Computed values

compound	space group	theory	result	experiment
C₁₀H₁₄FeN₄O₁₂	No. 2	r2SCAN+rVV10	V/N 9 Å^3/atom	volume 9.23 Å³/atom (292 K, diffraction)
GeIBr	No. 12	rev-vdW-DF2	electron effective mass 0.32 m₀	-